monoclinic Ca2C3 (C2/m, monoclinic) by AFQMC => atomization energy per atom 5.429 eV per atom
cubic MgTaZn2 (Fm-3m, cubic) by PBEsol => compression modulus 110 GPa
Ba4Hf3O10 (I4/mmm), at 2 GPa by r2SCAN => average volume per atom 15.3 Å^3/atom
orthorhombic SnSiGe2 (Pmm2, orthorhombic), uniaxial strain ε = -1.6% along [100] by r2SCAN => average volume per atom 24.7 Å^3/atom
hexagonal BaAuAs (P-6m2, hexagonal) by HSE06 => average volume per atom 27.5 Å^3/atom
rhombohedral CdZn5Se6 (R3m, rhombohedral), cell parameters taken from CdZn5S6 by r2SCAN => mean distance to the closest neighbouring atom 2.352 Å, ⟨d⟩ from the Se site to its 4 NNs 2.372 Å
hexagonal HfScB4 (P6/mmm, hexagonal), m/n superlattice, m = 1, n = 1 by PBEsol => compression modulus 228 GPa
rhombohedral NaBiTi2O6 (R3, rhombohedral) by r2SCAN (remark: doubtful: two programs disagree under PBEsol) => heat of formation -2.64 eV per atom
monoclinic MgH4O2Cl2 (C2/m, monoclinic) by r²SCAN+D3(BJ) => average volume per atom 12.2 Å^3/atom [measured: volume = 12.65 Å³/atom (298 K, diffraction)]
ZrMg5 (P2/m) by r²SCAN+rVV10 => density of states N(E) averaged over approximately EF ± 0.4 eV 0.609 states/eV per atom
Be3N2 (P63/mmc) by r2SCAN => average volume per atom 6.8 Å^3/atom [measured: Be3N2 (Ia-3): volume = 6.75 Å³/atom (diffraction)]
MgSc2CSn (P4/mmm) by HSE06 => average volume per atom 18.0 Å^3/atom
NbNiSn (F-43m), at 3 GPa by HSE12s (remark: without LO-TO splitting) => highest-frequency Γ mode without LO–TO splitting 233 cm⁻¹
trigonal Ga5AlP2Sb4 (P3m1, trigonal) by PET-OMAD-S (machine-learned potential) => elastic constant C44 26.37 GPa, VRH Poisson's ratio 0.276, calculated Vickers hardness (empirical relation) 4.458 GPa, longitudinal wave velocity of the polycrystalline aggregate 4.373 km/s, shear sound speed (polycrystalline) 2.433 km/s, Debye temperature (elastic) 273.5 K
rhombohedral BaCoF6 (R-3m, rhombohedral) by HSE06 => heat of formation -2.69 eV per atom
Cr3Si-type Ti3Pt, at 3 GPa by SevenNet-0 (machine-learned potential) => average volume per atom 15.8 Å^3/atom [measured: Ti3Pt (Pm-3n) at ambient pressure: volume = 15.91 Å³/atom (diffraction)]
hexagonal HfNiC (P-62m, hexagonal) by PBEsol (remark: without LO-TO splitting) => highest-frequency Γ mode without LO–TO splitting 468 cm⁻¹
tetragonal HfNiGe2 (P4/nmm, tetragonal) by PBEsol => heat of formation -0.59 eV per atom
monoclinic Al6SbAsTe4 (C2/m, monoclinic) by PBEsol => longitudinal wave velocity of the polycrystalline aggregate 4.549 km/s, shear sound speed (polycrystalline) 2.476 km/s, Debye temperature (elastic) 289.6 K
orthorhombic MgNb2O5 (Cmcm, orthorhombic), cell parameters taken from MgTi2O5 by AM05 => calculated band gap 0.00 eV
orthorhombic LaPdGa2Si (Imm2, orthorhombic) by PBEsol (remark: without LO-TO splitting) => highest-frequency Γ mode without LO–TO splitting 336 cm⁻¹
tetragonal Ti3Ru2Ir (P4/mmm, tetragonal) by PBEsol => room-temperature resistivity 36.7 uOhm cm
α-Sn, ε_biax = +2% in the (111) plane by r²SCAN+SOC => density of states N(E) averaged over approximately EF ± 0.2 eV 0.053 states/eV per atom
BaO2 (Immm) by vdW-DF2 => lowest ω_opt(Γ) (< 0 if imaginary) 136.6 cm⁻¹
tetragonal Sc4SiSe3 (I4/mmm, tetragonal), uniaxial strain ε = -2% along [100] by r2SCAN => calculated band gap 0.00 eV
TlCu2InCl6 (R-3) by PBEsol => calculated band gap 1.19 eV
orthorhombic Zr2CoSi2 (Immm, orthorhombic) by HSE06 => calculated band gap 0.00 eV
Ti2C (Fd-3m) by rMS-RPBEl => density of states N(E) averaged over approximately EF ± 0.4 eV 0.525 states/eV per atom
orthorhombic Ti3WO8 (Immm, orthorhombic) by HSE06 => calculated band gap 0.00 eV
CsMg4As3 (P4/mmm) by PBEsol+D3(BJ) => average volume per atom 24.9 Å^3/atom
orthorhombic HfPt (Pmma, orthorhombic) by r2SCAN (remark: without LO-TO splitting) => highest-frequency Γ mode without LO–TO splitting 145 cm⁻¹
tetragonal LaCo2Ge2 (I4/mmm, tetragonal) by MACE-MPA-0 (machine-learned potential) => average volume per atom 17.2 Å^3/atom